Calculated properties

* R8 Si (space group R-3), +0.5% biaxial strain in the (0001) plane: spline MEAM (force field) (remark: doubtful: this method may have relaxed the cell to another structure than the given one) cell volume per atom 17.3 Å³ per atom [lab value: unstrained Si (Fd-3m): volume 20.02 Å³/atom (300 K, diffraction)]